DFT results

ScInAlN3 [P3m1] (uniaxially strained by +1.5% along [11-20], zero transverse strain) was studied in HSE06 hybrid DFT, where its theoretical E_g^dir equals 2.887 eV.
Within DFT (PBEsol), MgCdSc4Se8 [F-43m] is found to have a theoretical E_g^dir of 0.626 eV.
Within HSEsol, 2H-CuGaO2 [P63/mmc] (+3% biaxial strain in the (0001) plane) is found to have a theoretical E_g^dir of 3.566 eV. When unstrained CuGaO2 (Pna21) is measured, the band gap is 1.47 eV (powder, diffuse reflectance absorption edge).
Within DFT (PBEsol), SnHf3O8 [P3m1] is found to have a theoretical E_g^dir of 4.023 eV.
ScB4N5 [R3m] was studied in r2SCAN meta-GGA, where its theoretical E_g^dir equals 2.412 eV.
Within DFT (PBEsol), Sc2InGaO6 [R3] (+1% biaxial strain in the (0001) plane) is found to have a theoretical E_g^dir of 3.183 eV.
Within GW (G0W0@PBE), Mg2ZnO3 [P-3m1] (-2.4% uniaxial strain along [0001]) is found to have a theoretical E_g^dir of 4.989 eV.
yttrium trifluoride (YF3) [Pnma] ((001) in-plane biaxial strain of +4.5%) was studied in HSE06@PBE, where its theoretical E_g^dir equals 9.940 eV.